Calculated properties

When the (11-20) surface of trigonal ordered Cs₀.₅Na₀.₅CdSb (P-3m1) (12.1 Å slab) is calculated with DFT-LDA, the theoretical smallest direct gap is 0.369 eV.
We ran DFT-LDA on the (001) surface of Ca2MgO3 (Immm) (19.5 Å film) and found that its theoretical smallest direct gap is 2.242 eV.
We ran HSE on orthorhombic MgZn₂Se₂Te (Imm2) and found that its theoretical smallest direct gap is 2.141 eV.
We ran HSE on the (11-20) surface of rhombohedral InBiTe₂ (R-3m) (4.5 Å slab) and found that its theoretical smallest direct gap is 1.111 eV.
We ran r²SCAN on the (100) surface of InAl5As6 (C2) (12.2 Å film) and found that its theoretical smallest direct gap is 1.425 eV.
When the (110) surface of cubic Ra₂SrPtO₆ (Fm-3m) (6.1 Å slab) is calculated with HSE (remark: doubtful), the theoretical smallest direct gap is 0.621 eV.
When the (110) surface of tetragonal Sr₄PbS₅ (I4/m) (13.3 Å slab) is calculated with OFR2, the theoretical smallest direct gap is 2.563 eV.
We ran WC on the (110) surface of tetragonal BeHgS₂ (I-42d) (7.7 Å slab) and found that its theoretical smallest direct gap is 2.117 eV.
When the (010) surface of monoclinic Ba₂CaAg₂S₄ (C2/m) (6.1 Å slab) is calculated with HSE12, the theoretical smallest direct gap is 0.732 eV.
When the (111) surface of ceria (CeO2) (Fm-3m) (6.2 Å film) is calculated with GGA-PBEsol, the theoretical smallest direct gap is 1.970 eV. Experiment gives bulk CeO2 (cubic fluorite, Fm-3m) a smallest direct gap of 3.27 eV (powder, UV-vis absorption).
We ran HSE06+D3 on an isolated sheet of rhombohedral ZrS₂ (R-3m) (1-layer) and found that its theoretical smallest direct gap is 2.617 eV and its hole mass (harmonic mean over directions) is 0.272 m_e.
We ran HSE on Cs2HOCl (P21/m) and found that its theoretical smallest direct gap is 5.220 eV.